First-principles data

r2SCAN run on Sb2 Ta1 Zr5 [C2/c] finished: a-axis lattice constant = 12.59 angstrom, lattice constant b = 11.25 angstrom, lattice parameter c = 5.654 angstrom
r2SCAN run on orthorhombic AgCNS [Pnnm] finished: a-axis lattice constant = 6.941 angstrom, lattice constant b = 11.26 angstrom, lattice parameter c = 4.148 angstrom [lab value: a = 7.043, b = 11.219, c = 4.083 Å (diffraction, on the paper's own axes)]
HSE06 run on theta-Al2O3, Ni replacing Al (Ni(Al)) (4-fold site), 1 in 16 finished: a-axis lattice constant = 11.83 angstrom, lattice constant b = 2.910 angstrom, lattice parameter c = 5.628 angstrom, average of the 4 shortest interatomic distances from the doping site = 1.828 angstrom, volume change per atom = 0.572 %
r2SCAN+D3(BJ) run on ordered In0.625Ga0.375Te0.25Se0.75 [P3m1], I replacing Te (I(Te)) (next to 3 In), 1 in 6 finished: a-axis lattice constant = 3.998 angstrom, lattice parameter c = 33.67 angstrom, average of the 3 shortest interatomic distances from the doping site = 2.970 angstrom, volume change per atom = 0.242 %
r2SCAN run on Pb3Sn3S4Se2 [P-1], Ga substituting for Sn (next to 3 S and 3 Se), 1 in 9 (remark: doubtful: the cells may differ in a second way, such as a distortion that only some of them made, so their differences needn't come from the stated change) finished: a-axis lattice constant = 4.232 angstrom, lattice constant b = 8.459 angstrom, lattice parameter c = 9.444 angstrom, average of the 6 shortest interatomic distances from the doping site = 2.868 angstrom, volume change per atom = 1.172 %
rVV10 run on I [C2] finished: a-axis lattice constant = 7.731 angstrom, lattice constant b = 4.470 angstrom, lattice parameter c = 14.81 angstrom
r2SCAN run on N1 Sc1 Ti1 [Pnma] finished: a-axis lattice constant = 5.339 angstrom, lattice constant b = 3.156 angstrom, lattice parameter c = 10.16 angstrom, ρ = 4.144 g/cm3, mean nearest-neighbor separation = 2.097 angstrom, minimum atomic pair distance r_min = 2.049 angstrom
HSE06 run on Ca1 F4 H2 [Fddd] finished: a-axis lattice constant = 5.576 angstrom, lattice constant b = 10.12 angstrom, lattice parameter c = 10.73 angstrom, ρ = 2.590 g/cm3, mean nearest-neighbor separation = 1.310 angstrom, minimum atomic pair distance r_min = 1.134 angstrom [lab value: Ca1 F4 H2 (phase not stated): density = 2.613 g/cm³]
r2SCAN run on Hf3ZrCN3 [Pm-3m], O substituting for N, 1 in 12 finished: a-axis lattice constant = 4.562 angstrom, average of the 6 shortest interatomic distances from the doping site = 2.358 angstrom, volume change per atom = 0.085 %
r2SCAN run on Al4 Co1 Cu2 [C2/m], Au replacing Cu (Au(Cu)), 1 in 10 finished: a-axis lattice constant = 8.389 angstrom, lattice constant b = 2.785 angstrom, lattice parameter c = 8.033 angstrom, average of the 12 shortest interatomic distances from the doping site = 2.735 angstrom, volume change per atom = 1.339 %
PBEsol run on Al3 As5 B1 Ga1 [Imm2] finished: a-axis lattice constant = 3.863 angstrom, lattice constant b = 3.864 angstrom, lattice parameter c = 28.02 angstrom, ρ = 4.257 g/cm3, mean nearest-neighbor separation = 2.366 angstrom, minimum atomic pair distance r_min = 2.228 angstrom
r2SCAN run on Mo1 Pd1 Ta2 [P4/mmm], W replacing Mo (W(Mo)), 1 in 8 finished: a-axis lattice constant = 3.256 angstrom, lattice parameter c = 6.263 angstrom, average of the 8 shortest interatomic distances from the doping site = 2.751 angstrom, volume change per atom = 0.087 %